WC run on Mg2BiAsP2 [P1] (remark: doubtful: it includes the strain energy of another functional's geometry) finished: enthalpy of formation = -0.26 eV atom⁻¹
CHGNet 0.3.0 (machine-learned potential) run on wurtzite cadmium telluride, uniaxially strained by -0.5% along [0001] finished: volume per atom = 36.5 Å3/atom [expt.: unstrained CdTe (F-43m): volume = 34.01 Å³/atom (diffraction)]